Simulation summary

* (11-20)-oriented B1 In1 N1 P1 surface (#156), 8.4 Å thick film: r²SCAN ionization potential 4.9 eV
* monoclinic hafnium oxide (#14), neutral interstitial H atom, periodic cell with 24 atoms: PBE largest shift of a host atom 0.269 Å
* ordered Cd0.25Mg0.75O (#6): MACE-MPA-0 (machine-learned potential) elastic Debye temperature 424.9 K
* ordered Hf0.5Zr0.5N (#187): PBEsol density of states within about 0.2 eV of the Fermi level 0.257 states/eV per atom, mean Fermi velocity 6.350 10⁵ m/s
* HfZrO4, (010) film, about 10 Å thick (on the ordered crystal's own axes): rSCAN calculated band gap 3.8 eV
* hafnium germanate (#65), Al incorporated on the Ge sublattice, 1 out of 4: AM05 (remark: doubtful: it includes the strain energy of another functional's geometry) substitution energy -1.6 eV
* C2 Nb1 Si1 (#160): SevenNet-l3i5 (machine-learned potential) lowest optical phonon at the zone centre (negative if imaginary) 146.7 cm⁻¹
* ordered Sc0.5In0.5N (#12): PET-MAD-S 1.6 (machine-learned potential) shear modulus (Hill average) 118.6 GPa, Young's modulus (Hill average) 295.4 GPa
* PtCuAl3 (P3m1), (11-20) surface, 6.4 Å film: LDA work function 4.6 eV
* (100)-oriented ordered Ta0.5Nb0.5 surface (#11), 5.6 Å thick film: vdW-DF-C09 density of states within about 0.2 eV of the Fermi level 1.239 states/eV per atom
* PdTa2S3Se3 (Cm), neutral S vacancy (site 3 of 3), 27-atom cell: PBE+D3(BJ) density of states within about 0.4 eV of the Fermi level 0.204 states/eV per atom
* ordered W0.75Mo0.25Si2 (#65): PET-OMAD-S (machine-learned potential) energy of formation -0.5 eV per atom
* alpha-gallium, substitutional Sn, 1 out of 32: PBEsol density of states within about 0.4 eV of the Fermi level 0.240 states/eV per atom
* (111)-oriented L12 LaPb3 surface, 8.6 Å thick film: WC (remark: doubtful) density of states within about 0.2 eV of the Fermi level 0.500 states/eV per atom
* (11-20)-oriented ordered Hg0.5Zn0.5Te surface (#160), 8.9 Å thick film: WC (remark: doubtful: it includes the strain energy of another functional's geometry) surface energy 0.3 J/m²
* S6 Sn2 Ti1, Hf incorporated on the Sn sublattice in a sheet, 1 out of 6: PBE (remark: doubtful: the cells may differ in a second way, such as a distortion that only some of them made, so their differences needn't come from the stated change) height between the outermost atoms 3.122 Å
* α-germanium selenide (#62), sheet, 3-layer stack: HSE06@PBE electron affinity 3.4 eV [observed: GeSe (Pnma): electron affinity = 4.27 eV (ionisation energy less the band gap)]
* (100)-oriented silver indium selenide surface (#129), 3.9 Å thick film: PBEsol work function 4.4 eV
* ordered Hf0.5Ti0.5VO4 (#21): PBEsol volume 12 Å³ per atom
* rhombohedral Al4C3 (R-3m), Ge substituting for Al (site 1 of 2), 1 in 16: PBE (remark: doubtful) net spin moment of the cell 0.123 μB, largest spin moment on one atom 0.021 μB
* C1 Ge3 Si3 Sn1 (#25), Ga incorporated on the Sn sublattice, 1 out of 4: r²SCAN lattice constant a 3.612 Å, lattice constant b 7.781 Å, lattice constant c 5.373 Å, mean distance from the doped site to its 4 nearest neighbours 2.468 Å, change in volume per atom -2.483 %
* MgZn2O3 (P3m1), (11-20) surface, 6.4 Å film: PBE (remark: doubtful: it includes the strain energy of another functional's geometry) surface energy 1.1 J/m²
* BiSb3 (R3m), Ga substituting for Sb (next to 6 Sb), 1 in 21: PET-OMAD-S (machine-learned potential) substitution energy 0.2 eV
* MgAl2H8, sheet: PBEsol lattice constant a 5.204 Å, height between the outermost atoms 6.820 Å
* ordered Ge0.75Si0.25 (#187), As incorporated on the Ge sublattice (site 1 of 3), 1 out of 24: PET-OMAD-S (machine-learned potential) substitution energy 0.4 eV
* ordered Mg0.2Zn0.8O (#8), N incorporated on the O sublattice (site 5 of 5), dopant: N, 6.67%: HSEsol (remark: doubtful) calculated widest gap near the Fermi level 1.801 eV, calculated gap between filled and empty levels 0.000 eV [observed: Mg0.2Zn0.8O (alloy, wurtzite, P63mc): optical gap = 3.75 eV (film, 300 K, nominal composition, Mg fraction 0.1725 by EDX, Tauc plot of absorption)]
* TiTaC2 (P4/mmm), (110) surface, 11.0 Å film: optB88-vdW work function 4.1 eV
* ordered Ge0.875Si0.125 (#156), neutral missing Ge atom (site 6 of 7), Ge-rich limit, 32-atom supercell: PBE (remark: doubtful) defect formation energy 2.1 eV
* ordered W0.5Mo0.5S2 (#187), vanadium incorporated on the W sublattice, 1 out of 4: LAK (remark: doubtful: it includes the strain energy of another functional's geometry) substitution energy -0.2 eV
* rock-salt ScP (Fm-3m), (001) surface, 5.3 Å film: PBEsol mean distance to the nearest neighbour 2.601 Å, distance between the film's outermost nuclei 2.809 Å, shortest distance between two atoms 2.601 Å
* Mo1 Nb1 Se8 W2 (#25): r²SCAN+D3(BJ) volume 21 Å³ per atom
* magnesium metasilicate (#12): rigid-ion Morse (force field) volume 9 Å³ per atom [observed: MgSiO3 (Pbca): volume = 10.39 Å³/atom (diffraction)]